{"formula": "Ba1 Co1 O6 Sr1 U1", "sg": "P-1", "xc": "r²SCAN+U", "overpotential for water oxidation to O₂ [V]": 0.48, "reaction free energy of the OH* → O* step [eV]": 1.70, "free energy of adsorption ΔG_ads of OH [eV]": 0.20, "distance of the descriptor ΔG(*O) − ΔG(*OH) from 1.6 eV [eV]": 0.10}
{"formula": "Nb12 O44 Sn7", "sg": "P-1", "xc": "r2SCAN meta-GGA", "volume [Å³ per atom]": 12.2}
{"formula": "In1 Pt2 Sm2(201) surface", "sg": "P4/mbm", "xc": "r2SCAN meta-GGA", "remark": "on (201), nearest to Pt and Sm", "r2SCAN dissociative adsorption energy of CH4 (adjacent fragments) [eV]": 0.47}
{"formula": "N2 Ti1 Zn1(010) surface", "sg": "Cm", "xc": "r²SCAN+rVV10", "ionization potential (IP) [eV]": 4.66}
{"formula": "O10 Pt1 Ti4", "sg": "I41/a", "xc": "HSE06 hybrid DFT", "calculated smallest direct band-gap energy Eg,dir [eV]": 3.12}
{"formula": "Ce1 Os2", "sg": "Fd-3m", "xc": "r2SCAN meta-GGA", "volume [Å³ per atom]": 18.2}
{"formula": "P6 Sb1", "sg": "C2/m", "xc": "r²SCAN+rVV10", "mass per unit volume [g cm⁻³]": 3.37, "energy relative to competing phases [meV per atom]": 41, "cohesive energy Ec [eV atom⁻¹]": 3.40, "DOS at the Fermi level [per eV per atom]": 0.14}
{"formula": "Hf4 Pb2 Zn1", "sg": "Cmmm", "xc": "r²SCAN+rVV10", "magnetic moment [μB per atom]": 0.00}
{"formula": "Gd1 Hg10 Li1 S8 Se4(100) surface", "sg": "Pc", "xc": "r²SCAN+rVV10", "surface energy per unit area [J/m2]": 0.36}
{"formula": "Y4Ge3", "sg": "I-43d", "xc": "r²SCAN+rVV10", "magnetic moment [μB per atom]": 0.00}
{"formula": "Cs1 F10 Y3", "sg": "Fm-3m", "xc": "r²SCAN+rVV10", "formation energy from the elements [eV atom⁻¹]": -4.35}
{"formula": "Cu1 F32 Sr3 Y8", "sg": "Cm", "case": "compare: mixture", "xc": "PBEsol against the same mixture relaxed again", "ΔE vs. competing-phase mixture (PBEsol) [meV per atom]": 45}
{"formula": "Ag1 In23 S48 Sb8", "sg": "Pm", "xc": "HSEsol", "calculated band gap including spin-orbit coupling [eV]": 1.85, "mass per unit volume [g cm⁻³]": 4.64, "energy relative to competing phases [meV per atom]": 57}
{"formula": "Hf1 Sb1(10-10) surface", "sg": "P63/mmc", "xc": "r²SCAN+rVV10", "surface energy per unit area [J/m2]": 1.28}
{"formula": "gamma-BiB3O6", "sg": "P21/c", "xc": "r²SCAN+rVV10", "bulk elastic modulus [GPa]": 87, "experiment": "BiB3O6 (C2): bulk modulus = 38 GPa (high-pressure powder XRD)"}
{"formula": "Fe4 Hf1 Si2 Zr1(110) surface", "sg": "P4/mmm", "case": "spin-restricted", "xc": "r2SCAN meta-GGA", "remark": "may be polar", "surface energy per unit area [J/m2]": 2.82}
{"formula": "Ir2InB", "sg": "P-62m", "xc": "r2SCAN meta-GGA", "formation energy from the elements [eV atom⁻¹]": -0.29}
{"formula": "Sc1 Se2 Y1", "sg": "R3m", "xc": "r2SCAN meta-GGA", "formation energy from the elements [eV atom⁻¹]": -1.91}
{"formula": "F1 Fe1 O1", "sg": "Pnma", "xc": "r²SCAN+U", "elastic shear modulus [GPa]": 39, "elastic modulus [GPa]": 103}
{"formula": "Ba3 Mo1 O6(11-1) surface", "sg": "P1", "case": "on: anion", "xc": "r2SCAN meta-GGA", "energy of adsorption Ead of H bound to an anion [eV]": -0.70}
{"formula": "Cs1 Sb2 Sc2", "sg": "I4/mmm", "case": "pH: 7", "xc": "a Pourbaix diagram (r²SCAN+rVV10, with tabulated energies of ions and oxides)", "Gibbs free energy relative to the stable Pourbaix phases at 0 V and pH 7 [eV atom⁻¹]": 2.01, "dissolved plus gaseous atom fraction on an O- and H-free basis (pH = 7, E = 0 V) [%]": 20, "volume ratio of oxygen-containing solid products to the parent phase at pH 7 and 0 V": 0.3}
{"formula": "TlPb3HfNb3O13", "sg": "R3", "xc": "r2SCAN meta-GGA", "formation energy from the elements [eV atom⁻¹]": -2.50}
{"formula": "Al1 Si5 Zr3(010) surface", "sg": "Cmcm", "xc": "r2SCAN meta-GGA", "surface energy per unit area [J/m2]": 1.67}
{"formula": "Be1 Hg2 Te4 Zn1", "sg": "I-42m", "xc": "r²SCAN+rVV10", "magnetic moment [μB per atom]": 0.00}
{"formula": "B2 AuZn", "sg": "Pm-3m", "xc": "r2SCAN meta-GGA", "mass per unit volume [g cm⁻³]": 13.96, "energy relative to competing phases [meV per atom]": 10, "cohesive energy Ec [eV atom⁻¹]": 2.67, "DOS at the Fermi level [per eV per atom]": 0.23}
{"formula": "Si25C23", "sg": "P3m1", "case": "(10-10) surface", "xc": "r2SCAN meta-GGA", "surface energy per unit area [J/m2]": 2.18}
{"formula": "O6 V2 Zn1", "sg": "Cmce", "xc": "DD-RSH-CAM with spin-orbit coupling", "calculated DD-RSH-CAM minimum direct gap minus fundamental gap [eV]": 0.01}
{"formula": "B2 Ir3 Tb1(10-10) surface", "sg": "P6/mmm", "xc": "r2SCAN meta-GGA", "surface energy per unit area [J/m2]": 2.33}
{"formula": "Hf3C2Te", "sg": "P63/mmc", "xc": "r2SCAN meta-GGA", "mass per unit volume [g cm⁻³]": 12.06, "energy relative to competing phases [meV per atom]": 44, "cohesive energy Ec [eV atom⁻¹]": 7.07, "DOS at the Fermi level [per eV per atom]": 0.16}
{"formula": "Si1 Ti1(010) surface", "sg": "Cmcm", "xc": "r2SCAN meta-GGA", "vacuum work function [eV]": 3.48}
{"formula": "B2 O4 Zn1", "sg": "R-3", "case": "Co atom occupying a Zn lattice site", "xc": "r²SCAN, against HSE06's band edges", "donor energy level below the bottom of the conduction band [eV]": 5.17, "acceptor ionization energy [eV]": 5.78, "deepest-level depth for Co [eV]": 1.83}
{"formula": "Co1 Cr1 Nb1 Ni1 O6", "sg": "Pna21", "xc": "r²SCAN+rVV10", "formation energy from the elements [eV atom⁻¹]": -2.12}